Computed values

- Pb₂TiNbO₆ (P4/mmm, #123), V_{O}⁰ (next to 2 Nb), 30 atoms/cell: DFT-PBEsol density of states within about 0.4 eV of the Fermi level 0.287 states/eV per atom
- GaAlP₂ (P-4m2, #115), Ga_{P}⁰, 32 atoms per supercell, pure elements as reference: DFT-PBEsol defect formation energy 3.18 eV
- SiS₂, Se_{S} in a sheet, 1/24 substitution: HSE06@PBE ionization potential 6.07 eV
- Ga4PAsSb2 (P3m1), neutral As-on-Sb antisite (site 2 of 2), 32-atom cell, from the pure elements: DFT-PBEsol defect formation energy -0.46 eV
- HfTeSe (P3m1, #156): DFT-PBE density of states within about 0.4 eV of the Fermi level 0.209 states/eV per atom
- CsAsO2 (Pbcm): DFT-r2SCAN density 4.397 g/cm³, mean distance to the nearest neighbour 2.055 Å, lattice constant a 7.776 Å, lattice constant b 8.310 Å, lattice constant c 5.607 Å, mean distance from Cs to its 8 nearest neighbours 3.218 Å
- (110) monoclinic CoGe surface, 10.7 Å slab: DFT-PBE mean distance to the nearest neighbour 2.359 Å, distance between the film's outermost nuclei 10.15 Å, shortest distance between two atoms 2.304 Å
- In4SbP3 (P-43m): DFT-PBE density 4.857 g/cm³, mean distance to the nearest neighbour 2.636 Å, lattice constant a 6.131 Å, mean distance from Sb to its 4 nearest neighbours 2.782 Å, mean distance from P to its 4 nearest neighbours 2.615 Å
- NiCo2SiGe (P3m1), (11-20) surface, 3.8 Å film: PET-OMat-S (machine-learned potential) surface energy 1.58 J/m²
- Co₃PdSi₄ (R3, #146), Ga_{Si} (next to 6 Co, 1 Pd and 6 Si), 6.25% Ga substitution: DFT (LDA) density of states within about 0.4 eV of the Fermi level 0.324 states/eV per atom
- 2H-PbI₂, nanosheet, N = 2 layers: r2SCAN+rVV10 electron affinity 3.72 eV
- HfZrTi2O8 (P1): MACE-MPA-0 (machine-learned potential) energy of mixing from ZrTiO4 and HfTiO4 in the Pc structure 0.714 meV/atom
- TaNbO₅ (P2₁/m, #11), F_{O} (next to 1 Nb and 1 Ta), 1/20 substitution: DFT-r2SCAN (remark: doubtful: it includes the strain energy of another functional's geometry) substitution energy 0.27 eV
- (100) tetragonal BaFe₂As₂ surface, 5.9 Å slab: DFT-PBEsol work function 3.20 eV [measured: BaFe2As2 (122-type iron arsenide, I4/mmm): work function 1.8 eV ((001) face, photoemission spectroscopy)]
- SnCSi (P3m1, #156), Sn_{Si}⁰ (3-fold site), 24 atoms per supercell, pure elements as reference: DFT-r2SCAN (remark: doubtful: it includes the strain energy of another functional's geometry) defect formation energy 1.53 eV
- BaCu₃O₄ (Cmmm, #65), V_{Cu}⁰ (site 2 of 2), 32 atoms per supercell, pure elements as reference: WC (remark: doubtful: it includes the strain energy of another functional's geometry) defect formation energy 1.17 eV
- Nb2As3P (Cm), (010) surface, 5.0 Å film: r2SCAN+D3(BJ) surface energy 2.01 J/m²
- α-quartz SiO₂: DFT-PBE volume 12.8 Å³ per atom [measured: volume 12.56 Å³/atom (diffraction)]
- rutile MgF2 (P42/mnm), (110) surface, 13.1 Å film: r2SCAN+D4 theoretical smallest direct gap 7.008 eV [measured: bulk MgF2 (P42/mnm): optical gap 11.8 eV (single crystal)]
- alpha-Li₃N, V_{Li}⁰ (2-fold site), 32-atom supercell, N-rich conditions: DFT-r2SCAN (remark: doubtful: it includes the strain energy of another functional's geometry) defect formation energy 2.15 eV
- Ti₂ZnSi (Pmmm, #47): DFT (LDA) density of states within about 0.2 eV of the Fermi level 0.774 states/eV per atom
- cubic CsHgCl3 (Pm-3m): PET-MAD-S 1.6 (machine-learned potential) volume 30.2 Å³ per atom [measured: volume 32.20 Å³/atom (diffraction)]
- In5P2As3 (C2): DFT-PBEsol lattice constant a 13.40 Å, lattice constant b 6.022 Å, lattice constant c 9.479 Å, density 5.273 g/cm³, mean distance to the nearest neighbour 2.577 Å, mean distance from P to its 4 nearest neighbours 2.556 Å
- NaLi2H3 (P-3m1), (10-10) surface, 5.3 Å film: DFT-PBEsol distance between the film's outermost nuclei 4.649 Å, shortest distance between two atoms 1.730 Å
- Pb₃S₂Se (P-3m1, #164): PET-MAD-S 1.6 (machine-learned potential) elastic constant C44 40.32 GPa, Poisson's ratio (Hill average) 0.293, longitudinal speed of sound in a polycrystal 3.380 km/s, transverse speed of sound in a polycrystal 1.829 km/s, elastic Debye temperature 200.9 K
- (001) B20 RuSi surface, 7.1 Å slab: DFT-HSE06 theoretical band gap 0.00 eV [measured: bulk RuSi (P213): band gap 0.31 eV (activated resistivity)]
- TaSn₄S₁₀ (P-3m1, #164), V_{Sn}⁰ (site 2 of 2), 45 atoms per supercell, pure elements as reference: MACE-MPA-0 (machine-learned potential) (remark: doubtful: it includes the strain energy of another functional's geometry) defect formation energy 5.86 eV
- Ti4CoAlN2 (P-6m2): PET-OMat-S (machine-learned potential) lowest optical phonon at the zone centre (negative if imaginary) 79.85 cm⁻¹
- (11-20) ferroelectric LiTaO₃ surface (R3c, #161), 7.7 Å slab: HSE06@PBE electron affinity 3.25 eV
- Hf₄Sc₂FeSb₂ (Amm2, #38): DFT-PBE volume 21.1 Å³ per atom
- MnNi₂Ge₂ (Cmcm, #63): DFT-PBEsol (remark: doubtful: it includes the strain energy of another functional's geometry) energy of formation -0.16 eV per atom
- Ge₂CO₂ (I-4m2, #119), nanosheet, N = 2 layers: PBE0@PBE electron affinity 5.01 eV